Calculations on C5H4N2S2 (P21/m) with MACE-MPA-0+D3(BJ) (machine-learned potential) yield a volume of 12.7 Å³/atom.
Calculations on Au2Sn (#225) with AM05 yield a volume of 21.7 Å³/atom.
With SevenNet-l3i5 (machine-learned potential), we obtain for PdSn3P4 (#42) a volume of 24.9 Å³/atom.
With DFT-r2SCAN, we obtain for In4N2PAs (#39) a volume of 20.6 Å³/atom.
When unstrained ZnO (P63mc) is measured, the volume is 11.90 Å³/atom (298 K, diffraction). With DFT-HSE06, we obtain for wurtzite ZnO (P63mc) (+1.2% biaxial strain in the (10-10) plane) a volume of 12.2 Å³/atom.
Calculations on Mg4In3Sn (#123) with PET-OMat-S (machine-learned potential) yield a volume of 23.7 Å³/atom.
With TPSS, we obtain for TiNbCo6 (#225) a volume of 11.5 Å³/atom.
In the lab, KNbO3 (P4mm) shows a volume of 12.98 Å³/atom (diffraction). With vdW-DF3-opt2, we obtain for potassium metaniobate (#221) a volume of 12.8 Å³/atom.
With DFT-PBEsol, we obtain for ordered RhSbSe0.25S0.75 (#146) (+3% biaxial strain parallel to (0001)) a volume of 19.1 Å³/atom.
With MACE-MPA-0 (machine-learned potential), we obtain for TiCo (Pm-3m) (+1% biaxial strain in the (110) plane) a volume of 13.4 Å³/atom.
When MoB2 (P6/mmm) is measured, the volume is 8.14 Å³/atom (diffraction). Calculations on beta-molybdenum diboride with PET-OMat-S (machine-learned potential) yield a volume of 9.2 Å³/atom.
Calculations on Ti3Ru2Cu (I4/mmm) (I4/mmm order with 56% unlike pairs) with PET-OMAD-S (machine-learned potential) yield a volume of 14.1 Å³/atom.
Experiment gives C26H10N4 (P-1) at ambient pressure a volume of 12.45 Å³/atom (100 K, diffraction). Calculations on C26H10N4 (#2) (at 6 gigapascals) with rVV10 (remark: doubtful: the cell isn't fully relaxed) yield a volume of 8.7 Å³/atom.
Calculations on Sr2WTiO6 (C2/m) (-0.8% uniaxial strain along [100]) with DFT-HSE06 yield a volume of 12.1 Å³/atom.
Calculations on Cs2CdPbO4 (#1) with MACE-MPA-0 (machine-learned potential) yield a volume of 18.8 Å³/atom.
Calculations on InGaB2As4 (Cm) (at 5 GPa) with DFT-PBEsol yield a volume of 17.9 Å³/atom.